DFT results

Within PBEsol, AlCuSb₄O₁₂ (P2/m) (remark: doubtful: it includes the strain energy of another functional's geometry) is found to have an E_f of -1.3 eV/atom. cubic TiSrO₃ was studied in HSEsol, where its computed minimum direct band gap equals 3.572 eV. When TiSrO3 (Pm-3m) is measured, the smallest direct gap is 3.75 eV (cubic perovskite). Within rev-vdW-DF2, Na₃BN₂ (P2₁/c) (under biaxial strain of -1.6% in the (100) plane) is found to have a CBM effective mass of 0.45 m_0. WMo₃S₈ (Imm2) was studied in optB88-vdW, where its volume equals 19 Å³ per atom. Within PET-OMat-S (machine-learned potential), CoFeB₂ (Amm2) is found to have an E_f of -0.4 eV/atom. Within rSCAN, NbTaN₂ (P6̄m2) is found to have a computed energy gap of 0.0 eV. TaKO₃ (Pm3̄m) (under biaxial strain of -2.4% in the (001) plane) was studied in PBEsol, where its CBM effective mass equals 0.38 m_0. Measurements on TaKO3 (Pm-3m) find an electron mass of 0.5 m_e (density-of-states, degenerate n-type, Schottky barrier tunnelling). GaMn₃N (Pm3̄m) (under biaxial strain of +1.6% in the (001) plane) was studied in PBEsol, where its volume equals 11 Å³ per atom. Measurements on unstrained GaMn3N (Pm-3m) find a volume of 11.85 Å³/atom (diffraction). Ca₂AsF (R3̄m) (under 10 GPa pressure) was studied in PW91, where its computed energy gap equals 2.1 eV. Nb3Mo3PtAl (R3) was studied in revPBE, where its volume equals 17 Å³ per atom. LiAl5S8 (F-43m) was studied in AM05, where its arithmetic mean of the Voigt and Reuss shear moduli equals 39.31 GPa, its aggregate Young's modulus Y (VRH) equals 100.9 GPa, its elastic stiffness c11 equals 107.5 GPa, its elastic stiffness c12 equals 62.41 GPa and its elastic stiffness c44 equals 57.05 GPa. Cd₂Cs₂Cl₃Br₃ (Pmm2) was studied in optB88-vdW (remark: doubtful: it includes the strain energy of another functional's geometry), where its E_f equals -1.7 eV/atom. Within MACE-MPA-0+D3(BJ) (machine-learned potential), beta-InSe (P63/mmc) (at 2 GPa) is found to have a minimum optical phonon frequency ω_min at the Γ point (imaginary modes negative) of 21.10 1/cm. SnO (Cmc2₁) was studied in rev-vdW-DF2, where its a-axis length equals 4.599 angstrom, its b-axis length equals 5.159 angstrom, its unit cell dimension c equals 12.14 angstrom, its density equals 6.214 g/cc and its mean nearest-neighbour distance equals 2.162 angstrom. When SnO (Cmc21) is measured, a = 5, b = 5.72, c = 11.12 Å (diffraction, on the paper's own axes). When SnO (cubic or tetragonal) is measured, the density is 6.446 g/cm³. InAu (P4/mmm) was studied in PBE (remark: doubtful), where its average band velocity magnitude at E_F equals 9.637 10⁵ m/s. Within HSEsol, AgMgP (P6̄2m) (remark: doubtful: the step to a band edge, which was taken from another method's bands, may not hold here) is found to have a computed energy gap of 0.0 eV.